First-principles data

When Rb2Pt3PuS6 (Fmmm) is calculated with r2SCAN+rVV10, the 4p orbital population per Rb atom (occupied states) is 6.0, the centroid of the occupied Rb 4p PDOS (E_VBM = 0) is -10.44 eV, the 5d orbital population per Pt atom (occupied states) is 8.6, the centroid of the occupied Pt 5d PDOS (E_VBM = 0) is -2.61 eV, the 6d orbital population per Pu atom (occupied states) is 2.5 and the 5f orbital population per Pu atom (occupied states) is 5.1.
We ran hybrid DFT (HSE06) on cupromolybdite (Cu3Mo2O9) and found that its highest Cu on-site moment magnitude within atom-centered spheres is 0.77 μ_B and its highest O on-site moment magnitude within atom-centered spheres is 0.16 μ_B. In the lab, it shows an ordered moment of 0.74 μB (for Cu, the largest of the copper sites' moments, at 1.6 K, by neutron diffraction, on a powder).
We ran r2SCAN+rVV10 on Ag2AlTe3 (silver aluminum telluride) (Cc, monoclinic) and found that its 4d orbital population per Ag atom (occupied states) is 9.8, its occupied Ag 4d band centre relative to E_F is -4.01 eV, its 3p orbital population per Al atom (occupied states) is 1.8, its 5s orbital population per Te atom (occupied states) is 1.7, its occupied Te 5s band centre relative to E_F is -11.17 eV and its 5p orbital population per Te atom (occupied states) is 4.5.
We ran r2SCAN+rVV10 shifted to the HSE06 gap on RbNaNpCl5 (C2/c) and found that its photon energy at which the direct absorption coefficient reaches 1 μm⁻¹ is 3.93 eV, its theoretical absorption onset relative to the band gap is 0.24 eV, its photon energy at which the direct absorption coefficient reaches 10 μm⁻¹ is 5.28 eV, its linear absorption coefficient (direct transitions, 589 nm) is 0.00 per μm and its theoretical maximum power conversion efficiency of a 0.5 μm thick solar cell from direct absorption is 0.1 %.
We ran r2SCAN+rVV10 on Mg3Ge2O5(OH)4 (P31m, trigonal) and found that its d_NN(O–H) is 0.96 Å, its d_NN(Ge–O) is 1.71 Å and its d_NN(Mg–O) is 2.03 Å.
We ran DFT (r2SCAN) on MgTiRhGa intermetallic (F-43m, cubic) and found that its shear modulus is 54.5 GPa, its elastic modulus (E) is 145 GPa, its Poisson's ratio is 0.33, its calculated density is 6.82 g/cm^3, its modulus of hydrostatic compression is 142 GPa and its universal anisotropy factor A_U is 3.7.
When Ni5Cu3 intermetallic (Cmmm, orthorhombic) is calculated with DFT (r2SCAN), the V/N is 10.8 A^3/atom.
When Ba2PdAg3Sn4 intermetallic (P-4m2, tetragonal) is calculated with DFT (r2SCAN), the spectral width of the hyperbolic regime is 0.00 eV and the avg. Im ε_inter for λ from 800 to 2500 nm is 28.